Calculated properties

## omega-WB2
PBE results
mean atomic volume: 9.2 Å³/atom
measured: volume = 8.91 Å³/atom (diffraction)

## cubic ordered Na0.5Li0.5TaO3 (space group Fm-3m, #225), P = 2.5 GPa
PET-OMat-S (machine-learned potential) results
remark: without LO-TO splitting
maximum zone-center phonon frequency (no LO-TO splitting): 986 cm⁻¹

## cubic KMnH3 (space group Pm-3m, #221), FM state
PBE results
magnetic moment per atom: 0.81 μB/atom

## orthorhombic Li3NbO4 (space group Pnma, #62), same cell size and shape as Li3VO4
LDA results
calculated VBM–CBM gap: 5.26 eV

## spinel MgRh2O4, +2% (111) biaxial strain, out-of-plane dimension fixed
PBE results
calculated minimum direct energy gap: 1.026 eV

## 8H-ZnS, under biaxial strain of +1% in the (0001) plane
PBEsol results
calculated VBM–CBM gap: 2.01 eV
measured: unstrained ZnS (8H, P63mc): band gap = 3.83 eV

## rhombohedral ordered Ge0.125Si0.875 (space group R3m, #160), under biaxial strain of -2.25% in the (0001) plane
PBE results
directionally averaged hole effective mass (harmonic mean): 0.211 m_0

## rhombohedral ordered Si2.5Ge0.5C2 (space group R3m, #160), P = 4 GPa
r2SCAN results
remark: doubtful: the cell's symmetry or starting geometry may have kept it from a lower structure
electronic DOS in a window of about ±0.2 eV centered on the Fermi energy: 0.209 states/eV per atom

## tetragonal Mg2LaTaN4 (space group I-4m2, #119)
PET-OMat-S (machine-learned potential) results
enthalpy of formation: -0.99 eV atom⁻¹

## SiC4 (space group R3m), +2% biaxial strain in the (0001) plane, other dimensions held
LDA results
calculated minimum direct energy gap: 2.902 eV

## monoclinic AuCu3Sn4 (space group P2/m, #10), under biaxial strain of +0.8% in the (001) plane
PBE results
lattice parameter a: 5.264 Å
unit cell dimension b: 4.312 Å
c-axis lattice parameter: 7.269 Å
volumetric mass density: 8.679 g/cm3
mean NN distance: 2.677 Å
shortest Au–neighbor distance in the first coordination shell: 2.632 Å

## orthorhombic PtIrSi2 (space group Pmn2_1, #31)
PBEsol results
mean atomic volume: 14.5 Å³/atom

## monoclinic Zr8C3N5 (space group Cm, #8)
PBEsol results
mean atomic volume: 12.2 Å³/atom

## orthorhombic Mg10AlAs (space group Amm2, #38), uniaxial [010] strain of +2.4%, laterally clamped
RPBE results
electronic DOS in a window of about ±0.4 eV centered on the Fermi energy: 0.385 states/eV per atom

## GeSi4C5 (space group R3m), at 6 GPa
rev-vdW-DF2 results
volume strain εV: -3.971 %

## monoclinic PtPdSe2S2 (space group P2_1/c, #14), under biaxial strain of +0.8% in the (001) plane
PBEsol results
lattice parameter a: 5.715 Å
unit cell dimension b: 8.062 Å
c-axis lattice parameter: 5.522 Å
volumetric mass density: 6.835 g/cm3
mean NN distance: 2.288 Å
shortest Pd–neighbor distance in the first coordination shell: 2.339 Å